Simulation summary

formula	symmetry	theory	remark	bulk modulus [GPa]	measured
tetragonal MgIn2Se4 (magnesium indium selenide)	P-42m	DFT (PBEsol)	-	33	-
tetragonal BeGeAs2	I-42d	DFT (PBEsol)	-	75	-
orthorhombic HgZnSe2	Pmn2_1	DFT (PBEsol)	-	56	-
1T-NiTe2	P-3m1	r2SCAN meta-GGA	-	46	bulk modulus 53.3 GPa (synchrotron powder XRD at room temperature)
tetragonal Ca2CdAl7	P4mm	PET-OMAD-S (machine-learned potential)	-	56	-
trigonal NiPd2In3	P-3m1	DFT (PBEsol)	-	138	-
tetragonal AgLa2Zn3Al4	P-4m2	PET-MAD-S 1.6 (machine-learned potential)	-	76	-
monoclinic Ba4Mg3ZnAl2	Cm	DFT (PBEsol)	-	23	-
rhombohedral Y2RuNi3	R-3m	HSE06 hybrid DFT	-	137	-
hexagonal CsNaY2Se4	P-6m2	PET-OMAD-S (machine-learned potential)	-	38	-
cubic CeSn3O8	Pm-3m	MACE-MPA-0 (machine-learned potential)	doubtful: the cell is unstable against strain in DFT	170	-
Zr3Si3N8	R-3m	DFT (PBEsol)	-	231	-
monoclinic SrCa4CdS6	C2/m	DFT (PBEsol)	-	62	-
monoclinic La2Al2SeS3	Cm	DFT (PBEsol)	-	70	-
tetragonal La2MnO4	I4/mmm	DFT (PBEsol)	not the ground state	125	-
monoclinic Cu3InGa2Te6	Cm	r2SCAN meta-GGA	-	50	-
hexagonal Nb3Co2Mg3	P-62m	PET-OMat-S (machine-learned potential)	-	120	-
tetragonal AgCuAl2S4	I-42m	DFT (PBEsol)	-	84	-
PbSiS2Se2	C2	r2SCAN meta-GGA	-	17	-
orthorhombic MoNiGe	Imma	PET-OMat-S (machine-learned potential)	-	195	-
trigonal Ca2MgSe3	P-3m1	SevenNet-0 (machine-learned potential)	-	53	-
cubic ScZrW4	F-43m	PET-OMAD-S (machine-learned potential)	-	199	-
WTaNbRu3	P4mm	DFT (PBEsol)	-	259	-
hexagonal Zr4GaSiC2	P-6m2	HSE06 hybrid DFT	-	150	-
tetragonal MgBeSn2As4	I-4	r2SCAN meta-GGA	-	61	-
NbCu2Ag	P4/mmm	DFT (PBEsol)	-	156	-
BaLaNO	R3m	MACE-MPA-0 (machine-learned potential)	-	85	-
tetragonal Mg2AgInTe4	I-42m	DFT (PBEsol)	-	40	-
D022 WNi3	-	GAM	-	230	-
cubic Zr6AuAg	Pm-3	MACE-MPA-0 (machine-learned potential)	-	120	-
trigonal BaFe2O6	P-31m	DFT (PBEsol)	not the ground state	107	-
orthorhombic Na2PdPtP2S8	Fmmm	DFT (PBEsol)	-	23	-